crystal	symmetry	method	calculated band-gap energy [eV]	experiment
Ba₂NbS₆V	C2/m	DFT (r2SCAN)	0.10	-
O₆PtSr₄	R3̄c	GW (G0W0@r2SCAN)	4.46	-
K3Ba2UTe6	C2/m	hybrid DFT (HSE06)	1.38	-
Pd8AuSb2	Cm	DFT (r2SCAN)	0.00	-
AsLa₂Ni₄P₃	P4̄m2	hybrid DFT (HSE06)	0.00	-
Hg₂NiO₆Te	R3̄	hybrid DFT (HSE06)	1.83	-
Al₄Pd₂Zn	P4/mmm	DFT (r2SCAN)	0.00	-
LaRuAsO	P4/nmm	hybrid DFT (HSE06)	0.00	-
BaNa₂Sn₂Sr₂	R3̄m	hybrid DFT (HSE06)	0.63	-
AgB₂CuF₈	P3̄m1	hybrid DFT (HSE06)	3.33	-
Ag₂Ca₆N	P2₁/c	DFT (r2SCAN)	0.00	-
CrF₈Sn₂Sr	Pmmm	hybrid DFT (HSE06)	3.65	-
Ga₂O₆SrTi	C2/c	DFT (r2SCAN)	4.25	-
HfZrFe10	Pmmm	DFT (r2SCAN)	0.00	-
CsRbThCl6	P-31c	hybrid DFT (HSE06)	6.62	-
GaSrY	Pnma	hybrid DFT (HSE06)	0.29	-
RbYPuBr6	P-31c	hybrid DFT (HSE06)	1.65	-
Ba₂Si₃SnZn₄	P4mm	DFT (r2SCAN)	0.00	-
P₂PdTi₂	P6₃/mmc	DFT (r2SCAN)	0.00	-
CaCrF6	R-3	hybrid DFT (HSE06)	3.22	-
barium chromate	P2₁/c	hybrid DFT (HSE06)	4.37	BaCrO4 (Pnma): band gap 2.63 eV (powder, UV-visible diffuse reflectance)
Rb₂Se₃U	C2/m	hybrid DFT (HSE06)	2.39	-
Sc8CN3S4	R-3m	DFT (r2SCAN)	0.00	-
AuCa₃Ga₃Sn₂	P6̄2m	DFT (r2SCAN)	0.00	-
NbO₄Rb₄	I4̄	r2SCAN+rVV10	0.00	-
KAl(CO3)(OH)2	Cmcm	hybrid DFT (HSE06)	7.22	-
CdEuPb	P6₃mc	hybrid DFT (HSE06)	0.00	-
Pd₃S₄	Fd3̄m	hybrid DFT (HSE06)	0.00	-
Co₂Rh₇	P3̄1m	DFT (r2SCAN)	0.00	-
AuLa₂P₃Pt₄	P4̄m2	DFT (r2SCAN)	0.00	-
BaGaO₇YZn₃	P6₃mc	hybrid DFT (HSE06)	4.02	-
Ba2FeOsO6	R-3m	hybrid DFT (HSE06)	2.22	-